DFT results

compound, symmetry, method, remark, result, experimental value
Na3Ca2PuO6, "C2/m, No. 12", r²SCAN, -, "calculated smallest direct band-gap energy Eg,dir 1.39 eV; calculated E_gap with SO coupling 1.33 eV", -
GeSeS, "P21/c, No. 14", HSE, -, "calculated smallest direct band-gap energy Eg,dir 2.94 eV; calculated E_gap with SO coupling 2.59 eV", -
Ho2CuGe4O12, P-1, HSE, 4f levels left out, "calculated smallest direct band-gap energy Eg,dir 4.60 eV", -
KTl2BrF2, "P21/m, No. 11", HSE, -, "calculated smallest direct band-gap energy Eg,dir 3.80 eV; calculated E_gap with SO coupling 3.33 eV; calculated smallest direct gap including spin–orbit coupling (SOC) 3.55 eV", -
KV3O8 (potassium trivanadate), "P21/m, No. 11", HSE, -, "calculated smallest direct band-gap energy Eg,dir 3.62 eV; calculated E_gap with SO coupling 3.46 eV", "smallest direct gap 2.23 eV (powder, diffuse reflectance), band gap 1.91 eV (powder, diffuse reflectance)"
Li5Mn3O8, "P1, No. 1", HSE, -, "calculated smallest direct band-gap energy Eg,dir 2.80 eV", -
Hg3SbBr3, "Pm, No. 6", HSE, -, "calculated smallest direct band-gap energy Eg,dir 1.13 eV; calculated E_gap with SO coupling 1.14 eV; calculated smallest direct gap including spin–orbit coupling (SOC) 1.14 eV", -
SrGeOSe2, "P212121, No. 19", HSE, -, "calculated smallest direct band-gap energy Eg,dir 3.44 eV; calculated E_gap with SO coupling 3.39 eV", "band gap 3.16 eV (UV-vis diffuse reflectance), band gap 3.16 eV (orthorhombic)"